First-principles data

PBE+U predicts that the cesium yttrium nickel fluoride CsYNiF6 in #74 has an a-axis length of 7.689 angstrom, a b of 8.104 angstrom and a cell length c of 10.88 angstrom. GGA-PBEsol predicts that the sodium silver phosphide Na3Ag3P2 in #47 has an a-axis length of 4.809 angstrom, a b of 5.010 angstrom, a cell length c of 8.148 angstrom, a D_calc of 3.845 g/cm^3 and a mean nearest-neighbour (NN) spacing of 2.598 angstrom. GGA-PBE gives the niobium telluride Nb3Te4 in #176 (+1.5% isotropic strain within the (0001) plane) an a-axis length of 10.95 angstrom, a cell length c of 3.597 angstrom, a D_calc of 7.013 g/cm^3, a mean nearest-neighbour (NN) spacing of 2.803 angstrom, a minimum distance from Te to its nearest neighbors of 2.784 angstrom and a longest center-to-vertex distance in the Te coordination polyhedron of 3.032 angstrom. Experiment gives unstrained Nb3Te4 (P63/m) a = 10.671, c = 3.647 Å (X-ray powder diffraction). GGA-PBEsol predicts that In3GaAsSb3 in #8 (-0.75% strain applied along the [100] axis) has an a-axis length of 14.63 angstrom, a b of 4.468 angstrom, a cell length c of 7.765 angstrom, a D_calc of 5.674 g/cm^3, a mean nearest-neighbour (NN) spacing of 2.645 angstrom and a minimum distance from In to its nearest neighbors of 2.647 angstrom. r²SCAN gives CeNiSn intermetallic in #194 (P = 0.5 GPa) an a-axis length of 4.446 angstrom, a cell length c of 7.663 angstrom, a D_calc of 8.040 g/cm^3, a mean nearest-neighbour (NN) spacing of 2.779 angstrom, a minimum distance from Sn to its nearest neighbors of 2.567 angstrom and a longest center-to-vertex distance in the Sn coordination polyhedron of 2.567 angstrom. r²SCAN gives ordered Si2.5Ge0.5N4 in #9 (+2% isotropic strain within the (001) plane) an a-axis length of 7.961 angstrom, a b of 13.83 angstrom, a cell length c of 5.616 angstrom, a D_calc of 3.491 g/cm^3, a mean nearest-neighbour (NN) spacing of 1.747 angstrom and a minimum distance from N to its nearest neighbors of 1.724 angstrom. GGA-PBEsol predicts that the copper zinc gallium sulfide CuZn2GaS4 in #121 (+1.5% strain applied along the [001] axis) has an a-axis length of 5.294 angstrom, a cell length c of 10.75 angstrom, a D_calc of 4.324 g/cm^3, a mean nearest-neighbour (NN) spacing of 2.291 angstrom, a minimum distance from Ga to its nearest neighbors of 2.293 angstrom and a longest center-to-vertex distance in the Ga coordination polyhedron of 2.293 angstrom. Experiment gives unstrained CuZn2GaS4 (I-42m) a = 5.363, c = 10.587 Å (299 K, diffraction). r2SCAN+D3(BJ) predicts that HfTaSi2O8 in C2/m (-2.25% biaxial strain in the (100) plane) has an a-axis length of 14.91 angstrom, a b of 2.839 angstrom, a cell length c of 6.770 angstrom, a D_calc of 6.302 g/cm^3, a mean nearest-neighbour (NN) spacing of 1.754 angstrom and a minimum distance from Ta to its nearest neighbors of 1.952 angstrom. r²SCAN gives the lead hafnium titanium oxide Pb2HfTiO6 in #107 (P = 2.5 GPa) an a-axis length of 5.654 angstrom, a cell length c of 8.207 angstrom, a D_calc of 9.325 g/cm^3, a mean nearest-neighbour (NN) spacing of 2.052 angstrom, a minimum distance from O to its nearest neighbors of 1.832 angstrom and a longest center-to-vertex distance in the O coordination polyhedron of 2.147 angstrom. GGA-PBEsol predicts that NaOH in #57 (+0.75% isotropic strain within the (010) plane) has an a-axis length of 3.114 angstrom, a b of 5.952 angstrom, a cell length c of 6.250 angstrom, a D_calc of 2.293 g/cm^3, a mean nearest-neighbour (NN) spacing of 1.444 angstrom and a minimum distance from H to its nearest neighbors of 0.988 angstrom. Experiment gives unstrained NaOH (Cmcm) a density of 2.03 g/cm³. r²SCAN predicts that ZnGaAlO4 in Imma (+3% biaxial strain in the (100) plane) has an a-axis length of 5.658 angstrom, a b of 6.021 angstrom, a cell length c of 8.479 angstrom, a D_calc of 5.199 g/cm^3, a mean nearest-neighbour (NN) spacing of 1.957 angstrom and a minimum distance from O to its nearest neighbors of 1.930 angstrom. PBE+U predicts that Sr2Fe2F9 in P21 has an a-axis length of 5.771 angstrom, a b of 7.599 angstrom, a cell length c of 8.704 angstrom and an angle β between the conventional lattice vectors a and c of 92.40 deg. GGA-PBEsol gives the lutetium ruthenium boride LuRuB in #189 (-1% isotropic strain within the (0001) plane) an a-axis length of 6.490 angstrom, a cell length c of 3.345 angstrom, a D_calc of 11.71 g/cm^3, a mean nearest-neighbour (NN) spacing of 2.445 angstrom, a minimum distance from Ru to its nearest neighbors of 2.315 angstrom and a longest center-to-vertex distance in the Ru coordination polyhedron of 2.847 angstrom. GGA-PBE gives Pd2Ni3 intermetallic in #166 an a-axis length of 2.663 angstrom, a cell length c of 31.50 angstrom, a D_calc of 10.01 g/cm^3 and a mean nearest-neighbour (NN) spacing of 2.561 angstrom. GGA-PBE predicts that ErFeNiSn3 intermetallic in #139 has an a-axis length of 4.469 angstrom and a cell length c of 25.59 angstrom. GGA-PBEsol predicts that ordered Sc0.5In0.5N in #141 has an a-axis length of 4.581 angstrom, a cell length c of 9.074 angstrom, a D_calc of 6.550 g/cm^3, a mean nearest-neighbour (NN) spacing of 2.227 angstrom, a minimum distance from N to its nearest neighbors of 2.206 angstrom and a longest center-to-vertex distance in the N coordination polyhedron of 2.331 angstrom. r2SCAN+D3(BJ) predicts that HfSiP2Cl2 in #6 (P = 0.5 GPa) has an a-axis length of 5.872 angstrom, a b of 3.542 angstrom, a cell length c of 6.760 angstrom, a D_calc of 4.009 g/cm^3, a mean nearest-neighbour (NN) spacing of 2.281 angstrom and a Cl-site bond distance averaged over the first neighbor shell of 2.484 angstrom. r²SCAN predicts that GeSi2O6 in #21 (-0.5% strain applied along the [100] axis) has an a-axis length of 5.092 angstrom, a b of 9.023 angstrom, a cell length c of 5.665 angstrom, a D_calc of 2.868 g/cm^3, a mean nearest-neighbour (NN) spacing of 1.621 angstrom and a minimum distance from Si to its nearest neighbors of 1.605 angstrom. GGA-PBEsol gives SiO2 in P6222 (-3% uniaxial strain along [1-100]) an a-axis length of 4.977 angstrom, a cell length c of 5.652 angstrom, a D_calc of 2.427 g/cm^3, a mean nearest-neighbour (NN) spacing of 1.613 angstrom, a minimum distance from O to its nearest neighbors of 1.612 angstrom and a longest center-to-vertex distance in the O coordination polyhedron of 1.617 angstrom. In experiments on unstrained SiO2 (β-quartz, P6222), a = 5.01, c = 5.47 Å (high-temperature phase) and the density is 2.533 g/cm³. GGA-PBEsol predicts that Hf2TiSiO8 in #119 (-2.4% strain applied along the [110] axis) has an a-axis length of 6.618 angstrom, a cell length c of 6.163 angstrom, a D_calc of 6.906 g/cm^3, a mean nearest-neighbour (NN) spacing of 1.774 angstrom, a longest center-to-vertex distance in the Hf coordination polyhedron of 2.334 angstrom and a mean lateral strain ε_lat of 0.898 %. GGA-PBEsol predicts that GePb3C3Sn in #6 (-2% isotropic strain within the (100) plane) has an a-axis length of 6.869 angstrom, a b of 3.693 angstrom, a cell length c of 6.707 angstrom, a D_calc of 8.738 g/cm^3, a mean nearest-neighbour (NN) spacing of 2.288 angstrom and a minimum distance from Pb to its nearest neighbors of 2.252 angstrom. r²SCAN predicts that the yttrium indium aluminum nitride YInAlN3 in #44 (P = 16 GPa) has an a-axis length of 3.120 angstrom, a b of 4.556 angstrom, a cell length c of 9.399 angstrom, a D_calc of 6.778 g/cm^3, a mean nearest-neighbour (NN) spacing of 2.133 angstrom and a minimum distance from N to its nearest neighbors of 2.061 angstrom. DFT-LDA predicts that the indium scandium zinc oxide InScZnO4 in #160 has an a-axis length of 3.371 angstrom, a cell length c of 26.10 angstrom, a D_calc of 5.608 g/cm^3, a mean nearest-neighbour (NN) spacing of 2.009 angstrom, a minimum distance from Sc to its nearest neighbors of 1.946 angstrom and a longest center-to-vertex distance in the Sc coordination polyhedron of 2.114 angstrom. GGA-PBEsol predicts that PNbS4 in I-4 (-1% biaxial strain in the (001) plane) has an a-axis length of 5.532 angstrom, a cell length c of 9.558 angstrom, a D_calc of 2.862 g/cm^3, a mean nearest-neighbour (NN) spacing of 2.165 angstrom, a minimum distance from P to its nearest neighbors of 2.136 angstrom and a longest center-to-vertex distance in the P coordination polyhedron of 2.136 angstrom. r²SCAN predicts that zinc-blende HgSe in F-43m has an a-axis length of 6.184 angstrom, a D_calc of 7.854 g/cm^3, a mean nearest-neighbour (NN) spacing of 2.678 angstrom, a minimum distance from Hg to its nearest neighbors of 2.678 angstrom and a longest center-to-vertex distance in the Hg coordination polyhedron of 2.678 angstrom. As measured, HgSe (F-43m) has a = 6.08 Å (zincblende) and a density of 8.239 g/cm³ (tiemannite, calculated from X-ray cell). GGA-PBE gives SiSbAsO7 in #173 (P = 5 GPa) an a-axis length of 4.889 angstrom, a cell length c of 12.91 angstrom, a D_calc of 4.184 g/cm^3, a mean nearest-neighbour (NN) spacing of 1.753 angstrom, a minimum distance from Si to its nearest neighbors of 1.770 angstrom and a longest center-to-vertex distance in the Si coordination polyhedron of 1.804 angstrom. GGA-PBEsol predicts that B4As3Sb in Cm (-1% biaxial strain in the (001) plane) has an a-axis length of 11.36 angstrom, a b of 3.425 angstrom, a cell length c of 6.022 angstrom, a D_calc of 5.606 g/cm^3, a mean nearest-neighbour (NN) spacing of 2.072 angstrom and a minimum distance from B to its nearest neighbors of 2.033 angstrom. PBE+D3(BJ) predicts that HfSn3S3Se5 in #6 (-1.5% isotropic strain within the (001) plane) has an a-axis length of 6.446 angstrom, a b of 3.682 angstrom, a cell length c of 12.10 angstrom, a D_calc of 5.930 g/cm^3, a mean nearest-neighbour (NN) spacing of 2.610 angstrom and a minimum distance from Se to its nearest neighbors of 2.667 angstrom. GGA-PBE predicts that the lithium manganese cobalt arsenide Li2MnCoAs2 in #115 (-1.2% isotropic strain within the (001) plane) (remark: doubtful) has an a-axis length of 3.771 angstrom, a cell length c of 6.314 angstrom, a D_calc of 5.135 g/cm^3, a mean nearest-neighbour (NN) spacing of 2.504 angstrom, a minimum distance from Co to its nearest neighbors of 2.409 angstrom and a longest center-to-vertex distance in the Co coordination polyhedron of 2.838 angstrom. r²SCAN gives HfNb7C2N6 in #25 (-1.2% isotropic strain within the (100) plane) an a-axis length of 4.431 angstrom, a b of 4.365 angstrom, a cell length c of 8.910 angstrom, a D_calc of 9.029 g/cm^3, a mean nearest-neighbour (NN) spacing of 2.186 angstrom and a minimum distance from Nb to its nearest neighbors of 2.175 angstrom. GGA-PBE predicts that Cs4HFI2 in #65 has an a-axis length of 12.48 angstrom, a b of 13.02 angstrom, a cell length c of 4.323 angstrom, a D_calc of 3.808 g/cm^3 and a mean nearest-neighbour (NN) spacing of 3.236 angstrom. GGA-PBE gives Pt2Pd4GeSi2 in #38 (+1.6% strain applied along the [001] axis) an a-axis length of 3.606 angstrom, a b of 10.95 angstrom, a cell length c of 6.879 angstrom, a D_calc of 11.55 g/cm^3, a mean nearest-neighbour (NN) spacing of 2.465 angstrom and a minimum distance from Pt to its nearest neighbors of 2.383 angstrom.